Simulation summary

## orthorhombic CoPtGeSi in #25
DFT-PBE results
density: 10.56 g/cm³
mean distance to the nearest neighbour: 2.388 Å
lattice constant c: 5.012 Å
mean distance from the Pt site to its 10 nearest neighbours: 2.684 Å

## monoclinic SbFeO₂F₂ in #15, under 4 GPa
DFT-PBEsol results
remark: doubtful: the result may have an error that comes from the set-up or the analysis
largest spin moment on one atom: 3.679 μB

## trigonal In₃As₂Sb in #156, strained +3.6% in shear between [11̄00] and [0001]
DFT-PBEsol results
energy relative to the unstrained cell: 2.362 meV/atom
shear stress: 0.693 GPa

## orthorhombic ScNiB₄ in #55
DFT-PBE results
net moment: 0.0 μB per atom

## trigonal GeSi₅C₆ in #157, (101̄0)-plane biaxial strain: +0.5%
DFT-PBE results
lattice constant c: 5.155 Å
density: 3.615 g/cm³
mean distance to the nearest neighbour: 1.907 Å
shortest distance from Si to its first shell of neighbours: 1.888 Å
longest distance from Si to its first shell of neighbours: 1.924 Å
strain normal to the (10-10) plane: -0.155 %

## FeRhPtAl in Pmmm
DFT (LDA) results
density of states within about 0.2 eV of the Fermi level: 1.001 states/eV per atom
mean Fermi velocity: 2.528 10⁵ m/s
spin polarisation near the Fermi level: -69.16 %
largest spin moment on one atom: 2.836 μB

## tetragonal LuCuF₂Cl₂ in #99
PBE+D3(BJ) results
lattice constant a: 3.663 Å
lattice constant c: 7.794 Å
density: 5.515 g/cm³
mean distance to the nearest neighbour: 2.302 Å

## Ga2AlBAs4 in Pm, -0.75% uniaxial strain along [100]
GFN1-xTB (tight binding) results
volume: 20 Å³ per atom

## alpha-CsCl
LAK results
remark: without LO-TO splitting
top optical phonon: 101 cm⁻¹
experimental value: CsCl (Pm-3m): highest zone-centre phonon = 101 cm⁻¹ (film, far-infrared transmission)

## tetragonal YSc₄N₅ in #139
PET-OMat-S (machine-learned potential) results
shear modulus (Hill average): 140.3 GPa
Young's modulus (Hill average): 334.6 GPa
elastic constant C11: 372.6 GPa
elastic constant C12: 76.40 GPa
elastic constant C13: 93.47 GPa
elastic constant C33: 362.2 GPa

## CdMg4S3Se2 in R3m
DFT-r2SCAN results
mean electron mass: 0.26 electron masses

## trigonal CuAl₂CGe in #156
DFT-PBE results
density of states within about 0.2 eV of the Fermi level: 0.251 states/eV per atom